First-principles data

When Cs3Co2Fe3O10 (C2, monoclinic) is calculated with r²SCAN+U, the volume is 19.7 Å³ per atom. We ran DFT (r2SCAN) on CsNaCdO2 (C2/m) and found that its volume is 19.5 Å³ per atom. When KRhO2 (R-3m, rhombohedral) is calculated with r²SCAN+rVV10, the calculated least direct gap is 2.08 eV. We ran DFT (r2SCAN) on MoMn2FeB4 (Pm) and found that its volume is 9.0 Å³ per atom. We ran DFT (r2SCAN) on LiCaCoF6 (P-31c, trigonal) (metal: Li, role: cathode) and found that its mean voltage with Li down to 1.5 V is 3.38 V, its capacity for Li down to 1.5 V is 366 mAh/g and its change of volume with Li down to 1.5 V is 9 %. When Cs4ZrSnBi4 (I222) is calculated with hybrid DFT (HSE06), the net moment is 0.00 μB per atom. When K2PdF4 (I4/mmm, tetragonal) is calculated with DFT (r2SCAN), the volume is 17.1 Å³ per atom. When the (111) surface of VZn3 (Pm-3m) is calculated with DFT (r2SCAN), the surface energy is 1.95 J/m². We ran DFT (HSE06) on AgMnF3 (Cmcm, orthorhombic) (start: HSE06) and found that its band gap of the HSE06 run from which G0W0 starts is 2.69 eV. When Ti3Pt (Pm-3m, cubic) is calculated with DFT (r2SCAN), the density is 8.72 g/cm³, the energy above competing phases is 169 meV/atom, the cohesive energy is 5.46 eV/atom and the states at Fermi level is 1.46 per eV per atom. When Ba7Ir6O19 (C2/m, monoclinic) is calculated with DFT (r2SCAN), the density is 8.65 g/cm³, the energy above competing phases is 1 meV/atom and the cohesive energy is 5.37 eV/atom. When BaLaCu4O8 (Cmmm) is calculated with DFT (r2SCAN) (remark: the magnetic order is undecided), the largest atomic moment is 0.17 μB, the magnetisation is 0.06 T, the size of the spin polarisation at Fermi level is 98 % and the lead of parallel spins over the best other order is 2 meV per magnetic atom. We ran hybrid DFT (HSE06) on Hf2TiN4 (Fd-3m, cubic) and found that its calculated least direct gap is 1.76 eV. When NiCo2FeSe4 (I-42m, tetragonal) is calculated with DFT (r2SCAN), the net moment is 0.25 μB per atom. When SrRu6BAs3 (P-6m2, hexagonal) is calculated with DFT-PBE, the shear modulus is 76 GPa and the Young's modulus is 201 GPa. We ran r²SCAN+rVV10 on B7Se2 (C2/m, monoclinic) and found that its volume is 11.4 Å³ per atom. When Fe3Al2Si4 (Cmcm, orthorhombic) is calculated with DFT (r2SCAN), the energy of formation is -0.25 eV per atom. When KCoO2 (Pna2_1, orthorhombic) is calculated with DFT (r2SCAN), the net moment is 0.00 μB per atom. When As4Te3 (R-3m, rhombohedral) is calculated with r²SCAN+rVV10, the density is 5.98 g/cm³, the energy above competing phases is 66 meV/atom, the cohesive energy is 2.76 eV/atom and the states at Fermi level is 0.07 per eV per atom. When NiGa2S4 (P-3m1, trigonal) (species: Li) is calculated with r²SCAN+rVV10, the energy given off on taking up solid Li is 2.22 eV per Li atom and the mass that the first step takes up as Li is 3.8 %. We ran DFT (r2SCAN) on Pt3B2 (R-3c) and found that its volume is 12.3 Å³ per atom. We ran DFT (r2SCAN) on ScPtAl (P-62m, hexagonal) and found that its volume is 17.5 Å³ per atom. We ran DFT (r2SCAN) on In2AlHTe4 (Cm) and found that its volume is 34.8 Å³ per atom. We ran r²SCAN+rVV10 on NaTl2GaF6 (Fm-3m, cubic) and found that its volume is 14.5 Å³ per atom. When Cs3InSn4 (Cmc2_1, orthorhombic) is calculated with DFT (r2SCAN), the density is 4.22 g/cm³, the energy above competing phases is 25 meV/atom and the cohesive energy is 2.51 eV/atom. Measurements on Cs3AuO2 (P21/c) find a volume of 28.83 Å³/atom (diffraction). We ran r²SCAN+rVV10 on Cs3AuO2 (P4_2/mnm, tetragonal) and found that its volume is 28.1 Å³ per atom. When CsRbTe (Pnma) is calculated with DFT (r2SCAN), the density is 3.86 g/cm³, the energy above competing phases is -17 meV/atom and the cohesive energy is 2.47 eV/atom. We ran DFT (r2SCAN) on Co3Ni (Fm-3m, cubic) and found that its density is 8.98 g/cm³, its energy above competing phases is 66 meV/atom, its cohesive energy is 4.66 eV/atom and its states at Fermi level is 0.81 per eV per atom. We ran r²SCAN+rVV10 on Na3Co3Te2O12 (P-1, triclinic) (remark: the magnetic order is undecided) and found that its net moment is 0.20 μB per atom. When Cr5F12 (P-1) is calculated with DFT (r2SCAN), the energy of formation is -2.84 eV per atom. When CsRbPd2F6 (P4/mmm, tetragonal) is calculated with r²SCAN+rVV10, the largest atomic moment is 1.21 μB, the magnetisation is 0.00 T and the lead of parallel spins over the best other order is -386 meV per magnetic atom. When Cs2HfSe3 (C2/m, monoclinic) is calculated with DFT-PBE, the calculated least direct gap is 1.68 eV.